C6H15N3O7 (P21): theory against experiment

Volume. Calculations give 8.518 Å³/atom with rVV10, 8.28 Å³/atom with r2SCAN+rVV10, 8.384 Å³/atom with r2SCAN+D3(BJ), 8.632 Å³/atom with PET-OMat-S+D3(BJ) (machine-learned potential) and 8.676 Å³/atom with HSE06+D3(BJ). Measurements give 8.83 Å³/atom (293 K, diffraction) and 8.63 Å³/atom (98 K, diffraction).